DFT results

zincblende GaSb, -2.4% (001) biaxial strain / HSE / computed direct band gap 0.739 eV [experiment: unstrained GaSb (F-43m): band gap 0.67 eV (298 K)]
alpha-PbO (space group P4/nmm) / rVV10 / computed direct band gap 1.988 eV [experiment: smallest direct gap 2.84 eV (300 K, optical absorption)]
C₆Cl₄S₄ (space group P2₁/c, No. 14) / HSE06+D3(BJ) / computed direct band gap 2.029 eV / directional harmonic mean hole mass ⟨1/mh*⟩⁻¹ 2.652 m_e
PbSrSTe (space group R3m, No. 160) / r²SCAN / computed direct band gap 2.073 eV
Ag₂ZnSiO₄ (space group Pc, No. 7), -1.6% (001) biaxial strain / HSE / computed direct band gap 2.408 eV
Kr (space group Fm3̄m, No. 225), at a pressure of 4 GPa / r²SCAN+D3(BJ) / computed direct band gap 8.462 eV [experiment: Kr (solid, Fm-3m) at ambient pressure: band gap 11.7 eV (20 K, optical absorption)]
Ba₃Mg₄Zn₂Sb₆ (space group P31m, No. 157), -2.4% strain along [112̄0], no Poisson relaxation / M06-SX / computed direct band gap 1.330 eV
Ga₃AlN₃P (space group R3m, No. 160), -1.5% (0001) biaxial strain / DFT-LDA (remark: doubtful: the gap is so narrow that the bands may be crossed or inverted) / computed direct band gap 0.097 eV
C₆Cl₃F₃ (space group C2/c, No. 15) / HSE06+D3(BJ) / computed direct band gap 4.942 eV
zincblende SrO (space group F4̄3m, No. 216) / r²SCAN (remark: doubtful: two programs disagree under PBEsol) / computed direct band gap 3.716 eV [experiment: SrO (phase not stated): smallest direct gap 5.79 eV (2 K, at X)]
K5LiSbAs (space group R3m) / DD-r²SCANH / computed direct band gap 1.572 eV
HfSn2PtS8 (space group P3m1), +2.4% biaxial strain in the (0001) plane / r²SCAN+rVV10 / computed direct band gap 1.618 eV
Pb₄MgSeTe₄ (space group I4/mmm, No. 139), fixed Pb₄CdSeTe₄ cell / WC / computed direct band gap 0.951 eV
Rb2MgF2I2 (space group I4/mmm) / OFR2 / computed direct band gap 3.731 eV
LiCN (space group Pmmn) / DD-r²SCANH / computed direct band gap 8.696 eV
C₂H₁₂B₂N₂ (space group P2₁/c, No. 14) / evGW0@r²SCAN / computed direct band gap 9.622 eV
BaCa3O4 (space group Cmmm), at 4.5 GPa / r²SCAN / computed direct band gap 3.180 eV
ordered MoTe₁.₂₅S₀.₇₅ (space group Cm, No. 8) / DD-r²SCANH / computed direct band gap 1.330 eV
β-Ga₂O₃ (space group C2/m, No. 12) / mBJ / computed direct band gap 4.553 eV [experiment: smallest direct gap 4.9 eV (β, ARPES)]
Li₂PbSnS₂Se₂ (space group P2, No. 3), +1.5% (001) biaxial strain / DFT-LDA / computed direct band gap 1.885 eV
β-Y₂Si₂O₇, at a pressure of 3 GPa / mBJ / computed direct band gap 7.042 eV
Ga₂SSeTe (space group Cm, No. 8) / HSE / computed direct band gap 1.677 eV / Voigt–Reuss–Hill shear modulus 18.90 GPa / Hill-averaged Young's modulus 46.22 GPa / polycrystalline Poisson's ratio ν (Hill average) 0.223 / aggregate compressional wave velocity VP 3.367 km s⁻¹ / aggregate shear-wave velocity VS 2.011 km s⁻¹
CHCl₃ (space group P6₃, No. 173), at a pressure of 3 GPa / DD-r²SCANH / computed direct band gap 8.457 eV
Sn₃TeSeS₄, 2D form / DFT-LDA / computed direct band gap 1.203 eV